Within TASK, rhombohedral Zn2Pb2SnS5 [R3m] (remark: doubtful) is found to have a mean electron mass of 0.24 electron masses. Within evGW0@r²SCAN, Na4AgI5 [Immm] is found to have a calculated smallest direct gap of 4.566 eV. Within DFT-PBEsol, tetragonal Cs5AuI4 [I4/mmm] (remark: without LO-TO splitting) is found to have a top optical phonon of 75 cm⁻¹. Within r²SCAN+rVV10, tetragonal VPt5 [P4/mmm] is found to have a density of states within about 0.2 eV of the Fermi level of 1.116 states/eV per atom. rock-salt calcium telluride [Fm-3m] was studied in SOGGA, where its volume equals 30.9 Å³ per atom. In experiments on it, the volume is 31.93 Å³/atom (diffraction). Within HSE03, orthorhombic HfZrCr2Mo2 [Imm2] is found to have a volume of 16.3 Å³ per atom. tetragonal GaAl2As3 [I-4m2] (ε_[001] = +1%, uniaxial) was studied in DFT-HSE06, where its calculated smallest direct gap equals 2.126 eV. Within PET-OMat-S+D3(BJ) (machine-learned potential), monoclinic ZrMo2O8 (zirconium molybdate) [C2/m] (applied [100]–[010] shear of +2.25%) is found to have a lowest optical phonon at the zone centre (negative if imaginary) of 69.00 cm⁻¹.